In the lab, BiNbO4 (P-1) shows a volume of 13.55 Å³/atom (diffraction).
Task: estimate the r²SCAN+U result for BiNbO4 in Pnc2.
Answer: average volume per atom 13.7 Å³/atom

Task: estimate the DFT (r2SCAN) result for MnIr3Ga2 in P4/mmm.
Answer: average volume per atom 13.9 Å³/atom

Task: estimate the r²SCAN+rVV10 result for CsBaBi in P4/nmm.
Answer: average volume per atom 53.8 Å³/atom

Task: estimate the DFT (r2SCAN) result for V2(BO3)(CO3) in P2/c.
Answer: average volume per atom 9.3 Å³/atom

Q: What does r²SCAN+rVV10 give for NaAu3HfSe4 in P-43m?
A: The average volume per atom is 26.2 Å³/atom.

In the lab, Li3TaO4 (C2/c) shows a volume of 9.43 Å³/atom (293 K, diffraction).
Task: estimate the DFT (PBE) result for lithium orthotantalate in Pmn21.
Answer: average volume per atom 11.6 Å³/atom

In experiments on BiOF (P4/nmm), the volume is 14.57 Å³/atom (diffraction).
Q: What does DFT (r2SCAN) give for zavaritskite (BiOF) in P4/nmm?
A: The average volume per atom is 14.5 Å³/atom.

Task: estimate the r²SCAN+rVV10 result for CsTcBr3 in Pm-3m.
Answer: average volume per atom 32.7 Å³/atom

Task: estimate the DFT (r2SCAN) result for K2Ho4O7 in R32.
Answer: average volume per atom 23.6 Å³/atom

When GeS2 (I-42d) is measured, the volume is 22.88 Å³/atom (diffraction).
Task: estimate the HSEsol result for tetragonal germanium disulfide in I-42d.
Answer: average volume per atom 23.4 Å³/atom

In experiments on LaBO3 (P21/m), the volume is 12.86 Å³/atom (diffraction).
Task: estimate the DFT (PBE) result for H-LaBO3 in P21/m.
Answer: average volume per atom 13.1 Å³/atom

Q: What does DFT (r2SCAN) give for Mo3Ni3Ge2P in P-62m?
A: The average volume per atom is 12.9 Å³/atom.